DFT-PBEsol gives monoclinic Cu4Ag2PdIn3Sn2 (Pm, monoclinic) (under uniaxial strain of +3% in the [001] direction, other dimensions fixed) a density of states within about 0.4 eV of the Fermi level of 0.364 states/eV per atom and a uniaxial stress, positive in tension of 2.946 GPa.

N12 gives trigonal ordered HfSe1.75Te0.25 (P3m1, trigonal) a density of states within about 0.4 eV of the Fermi level of 0.189 states/eV per atom.

DFT-r2SCAN predicts that tetragonal Nb2MnAu9 (P4/mmm, tetragonal) has a density of states within about 0.4 eV of the Fermi level of 0.674 states/eV per atom, a spin polarisation near the Fermi level of -4.69 % and a largest spin moment on one atom of 4.564 μB.

DFT-r2SCAN predicts that Mn2Ru5RhGa4 (Cm) (+3% biaxial strain in the (010) plane) (remark: not the ground state) has a density of states within about 0.4 eV of the Fermi level of 0.629 states/eV per atom, a spin polarisation near the Fermi level of 35.69 %, a largest spin moment on one atom of 3.580 μB, an energy relative to the unstrained cell of 25.03 meV/atom and a mean in-plane stress, positive in tension of 9.518 GPa.

HSE06+D3(BJ) gives trigonal TiVNb2S8 (P-3m1, trigonal) a density of states within about 0.4 eV of the Fermi level of 0.339 states/eV per atom, a spin polarisation near the Fermi level of 21.18 % and a largest spin moment on one atom of 1.162 μB.

As measured, UAu2 (P6/mmm) has an ordered moment of 1 μB (for U, 2 K, magnetometry and neutron diffraction). DFT-HSE06 gives orthorhombic UAu2 (Cmmm, orthorhombic) a density of states within about 0.4 eV of the Fermi level of 0.604 states/eV per atom and a largest spin moment on one atom of 2.516 μB.

DFT-r2SCAN gives trigonal Ni5Cu4Ge2Sb (P3m1, trigonal) a density of states within about 0.4 eV of the Fermi level of 0.469 states/eV per atom.

DFT-HSE06 gives trigonal AgPtB (P-3m1, trigonal) (remark: doubtful: the cells may differ in a second way, such as a distortion that only some of them made, so their differences needn't come from the stated change) a density of states within about 0.4 eV of the Fermi level of 0.331 states/eV per atom.

DFT-PBEsol gives NbW2Mo3Co7 (R3m) (-3.6% biaxial strain in the (0001) plane, other dimensions held) a density of states within about 0.4 eV of the Fermi level of 1.118 states/eV per atom, a largest spin moment on one atom of 0.000 μB, an energy relative to the unstrained cell of 79.63 meV/atom and a mean in-plane stress, positive in tension of -30.56 GPa.

DFT-r2SCAN predicts that monoclinic In8Ge3 (C2/m, monoclinic) (remark: doubtful) has a density of states within about 0.4 eV of the Fermi level of 0.416 states/eV per atom.

In experiments on unstrained Mn3Pt (phase not stated), the ordered moment is 3 μB (for Mn, 77 K, atomically ordered). DFT-PBEsol predicts that Mn3Pt (P-4m2) (+1.6% uniaxial strain along [100], other dimensions held) has a density of states within about 0.4 eV of the Fermi level of 1.071 states/eV per atom, a largest spin moment on one atom of 2.709 μB, an energy relative to the unstrained cell of 1.981 meV/atom and a uniaxial stress, positive in tension of 3.327 GPa.

optPBE-vdW predicts that orthorhombic Mg5Zn (Pmma, orthorhombic) has a density of states within about 0.4 eV of the Fermi level of 0.370 states/eV per atom.